Calculated properties

Ga8PAs7 (Cm), +1.8% shear strain between [001] and [010] / PBE / average distance from each atom to its closest neighbor 2.457 angstrom / shortest As nearest-neighbour distance 2.471 angstrom / distance from As to its farthest first-shell neighbor 2.498 angstrom
YTaO4 (P-4m2) / CHGNet 0.3.0 (machine-learned potential) / V/N 11.7 A^3/atom; vs expt.: YTaO4 (P2/c): volume = 12.22 Å³/atom (diffraction)
Na6CSe (P-6m2) / PET-MAD-S 1.6 (machine-learned potential) / V/N 22.3 A^3/atom
La2Y2Si3 (P-6m2), at 1.5 GPa / PBE / V/N 30.6 A^3/atom
InAlPAs (Pmm2) / GW (G0W0@PBE) / calculated bandgap 1.57 eV
Li2PbMgP2O8 (P-3), on the lattice of Li2BaMgP2O8 / HSE06@PBE / calculated min. direct gap 6.300 eV
CaIn2Se4 (I-42m) / MACE-MPA-0 (machine-learned potential) / G_Hill 6.78 GPa / modulus of elasticity (Hill average) 18.61 GPa / elastic constant C11 35.75 GPa / elastic constant C12 30.56 GPa / elastic constant C13 16.75 GPa / elastic constant C33 26.88 GPa
defect chalcopyrite CdGa2Te4 (I-4) / PBE / a-axis length 6.250 angstrom / c 11.99 angstrom / crystallographic density Dx 5.405 g/cc / average distance from each atom to its closest neighbor 2.700 angstrom / shortest Cd nearest-neighbour distance 2.867 angstrom / distance from Cd to its farthest first-shell neighbor 2.867 angstrom; vs expt.: a = 6.093, c = 11.81 Å (diffraction), density = 5.77 g/cm³ (defect chalcopyrite)
Ga2Al2N3P (Pm) / rSCAN (remark: doubtful: it includes the strain energy of another functional's geometry) / ΔEf -0.83 eV per atom
CuPt-ordered In2AsSb (R3m) / PBE+D3 (remark: doubtful) / DOS near EF (about ±0.2 eV) 0.040 states/eV per atom
BaZnOS (Cmcm), -3% uniaxial strain along [100], other dimensions held / HSE06 / calculated bandgap 3.41 eV; vs expt.: unstrained BaZnOS (Cmcm): band gap = 3.9 eV (powder, diffuse reflectance)
Li2PtH4 (I4/mmm) / LDA / calculated bandgap 1.51 eV
Mg10AlAs (Amm2) / PBE / DOS near EF (about ±0.4 eV) 0.389 states/eV per atom
In5GaP6 (Pm) / PBE / harmonic mean of the directional hole effective masses 0.114 m_e
PdAuAg6 (P4/mmm), -3% uniaxial strain along [001], other dimensions held / MS2 / DOS near EF (about ±0.2 eV) 0.233 states/eV per atom
ScGaO3 (R32), +1.2% biaxial strain in the (0001) plane / r2SCAN / V/N 10.8 A^3/atom
HgBiO2 (P4mm) / r2SCAN / DOS near EF (about ±0.2 eV) 1.018 states/eV per atom / average Fermi velocity 1.435 10⁵ m/s
L21 Rh2CuSn / r2SCAN / DOS near EF (about ±0.2 eV) 0.370 states/eV per atom / average Fermi velocity 5.534 10⁵ m/s
zinc-blende InP (F-43m) / HSE06@PBE / calculated bandgap 1.25 eV; vs expt.: band gap = 1.35 eV (300 K)
Ge2Y2Te5 (P-3m1), -1.5% uniaxial strain along [1-100], other dimensions held / PBE0@PBE / calculated bandgap 1.83 eV
Ti2Si3C3Sn2 (P3m1) / PET-OMat-S (machine-learned potential) / ΔEf 0.32 eV per atom
MgZn2O3 (P3m1), P3m1 order with 33% unlike pairs / MACE-MPA-0 (machine-learned potential) / energy per atom referenced to the P3m1-ordered phase with 17% unlike pairs -1.921 meV per atom
CsNbF6 (R-3), -1% uniaxial strain along [0001] / PBEsol / frequency of the lowest Γ-point optical mode (negative values denote imaginary frequencies) 35.46 cm-1 / average high-frequency dielectric constant 2.237 / isotropically averaged refractive index n(λ → ∞) 1.496 / Δn (ne − no) 0.026
CdMgZn2Se2Te2 (Cmm2) / r2SCAN / me* 0.14 m_e
InAlO3 (R3c) / AM05 / me* 0.29 m_e
GaAlAsSb (P3m1) / MACE-MPA-0 (machine-learned potential) / K0 58 GPa
BiSb3S6, sheet / PBE (remark: doubtful) / valence band maximum below the vacuum level 5.42 eV
zinc-blende AlP (F-43m) / PBEsol / average high-frequency dielectric constant 8.304 / isotropically averaged refractive index n(λ → ∞) 2.882 / Δn (ne − no) 0.000; vs expt.: electronic permittivity = 7.56, refractive index = 2.85 (at 630 nm)
KNbO3 (Pm-3m), +2.4% uniaxial strain along [111], other dimensions held / PBEsol / elastic strain energy 6.567 meV per atom / applied uniaxial stress (σ > 0 for tension) 7.238 GPa
AuGa2 (Fm-3m) / PBE / V/N 20.4 A^3/atom; vs expt.: volume = 18.57 Å³/atom (diffraction)
Ga2SiTe (P3m1) / PBE+D4 (remark: without LO-TO splitting) / maximum zone-center phonon frequency (no LO-TO splitting) 379 cm-1
WMo2 (Fmmm), +1.5% biaxial strain in the (001) plane / r2SCAN / calculated bandgap 0.00 eV